* GaTlSSe, 2D sheet: r2SCAN+D3(BJ) (remark: doubtful) ionization potential 6.1 eV
* Zr₂PbBaO₆ (space group Pmm2): DFT-r2SCAN (remark: doubtful) mh* (harmonic average over directions) 1.711 m_0
* TaPb₂FeO₆ (space group Fm-3m): DFT-PBEsol lattice parameter a 7.986 angstrom, calculated density 9.744 g/cc, avg. NN distance rNN 2.154 angstrom
* Pt₅S₄ (space group P2₁/c): PET-OMAD-S (machine-learned potential) lowest zone-centre optic mode frequency (negative when imaginary) 51.81 1/cm
* TaNi3 (space group Pmmn), +0.5% uniaxial strain along [001]: DFT-PBE V/N 12 Å³ per atom; vs experimental value: unstrained TaNi3 (Pmmn): volume = 12.34 Å³/atom (diffraction)
* CsKI2 (space group P-3m1): DFT-PBE ε(0) 6
* PtCo₂HfSi₄ (space group Pm): DFT-r2SCAN (remark: doubtful: it includes the strain energy of another functional's geometry) formation energy -0.4 eV/atom
* MoW₃S₂Se₆ (space group P3m1): PBE+D3(BJ) lattice parameter a 3.247 angstrom, lattice parameter c 25.21 angstrom, calculated density 8.551 g/cc, avg. NN distance rNN 2.493 angstrom, shortest bond length from W to its first coordination sphere 2.419 angstrom, distance from tungsten to the furthest atom in its first coordination sphere 2.538 angstrom